Calculated properties

monoclinic ordered TiGe₀.₅Si₁.₅ in C2, (100) facet, 4.2 Å film | GGA-PBEsol | DOS near EF (about ±0.2 eV) 0.648 states/eV per atom
SrSnSe2 in R-3m, (11-20) surface, 8.8 Å film | GGA-PBEsol (remark: doubtful: it includes the strain energy of another functional's geometry) | γ_surf 0.5 J m-2
Mo2S3Se in Cm, Ta substituting for Mo (site 4 of 4), 25% Ta | DFT-LDA | theoretical maximum gap around the Fermi energy 0.331 eV | theoretical HOMO-LUMO gap 0.000 eV; vs experimental value: Mo2S3Se (alloy, P63/mmc): optical gap 1.79 eV (1 layer, photoluminescence)
tetragonal SnCuAg in I4/mmm, (001) facet, 13.3 Å film | GGA-PBEsol | γ_surf 0.9 J m-2
Tl2NiSnTe4 in I-42m, (100) surface, 4.2 Å film | GGA-PBEsol | magnetization M 0.3 μB/atom
rhombohedral ZnMgGe₂O₆ in R3 | GW (G0W0@PBE) | theoretical electronic band gap 4.7 eV
defect chalcopyrite mercury gallium selenide, neutral Hg-on-Ga antisite (Hg_Ga) (site 1 of 2), 35-atom cell, from the pure elements | PET-OMat-S (machine-learned potential) | formation enthalpy 1.7 eV
orthorhombic ZrGaP₂F in Amm2 | PET-MAD-S 1.6+D3(BJ) (machine-learned potential) | volume 19 Å3/atom
orthorhombic GaLiNa₂As₂ in Cmce, (110) facet, 4.6 Å film | PBE+D3 (remark: doubtful: it includes the strain energy of another functional's geometry) | γ_surf 0.8 J m-2
tetragonal iron(II) telluride, sheet, 1 layer | DFT-LDA | vacuum work function 4.4 eV; vs experimental value: FeTe (P4/nmm): work function 4.43 eV (film, 10 layers, (001) face, UPS)
trigonal ordered MoS₁.₂₅Se₀.₇₅ in P3m1, Fe dopant on a Mo site (Fe_Mo) (site 3 of 4), 8.33% Fe | rev-vdW-DF2 (remark: doubtful) | total spin moment per cell 1.996 μB | maximum spin magnetic moment on a single atom 1.237 μB
tetragonal SnNiAg₂ in P4/nmm, neutral Ag vacancy (V_Ag) (13-fold site), 32-atom cell, from the pure elements | GGA-PBEsol | formation enthalpy 0.6 eV
triclinic ordered Ga₂Se₀.₅S₂.₅ in P1 | PBE+D4 (remark: doubtful: it includes the strain energy of another functional's geometry) | formation energy -0.8 eV/atom
Cd2SeTe in Pmn21, (100) surface, 8.9 Å film | GGA-PBEsol | γ_surf 0.2 J m-2
Be3ZnTe4 in R3m, Ag substituting for Be (site 1 of 3), 1 in 12 | GGA-PBEsol (remark: doubtful) | total spin moment per cell 0.376 μB | maximum spin magnetic moment on a single atom 0.041 μB
monoclinic W₃Ge₂Si₄ in C2/m, (100) facet, 11.9 Å film | GGA-PBEsol | vacuum work function 4.8 eV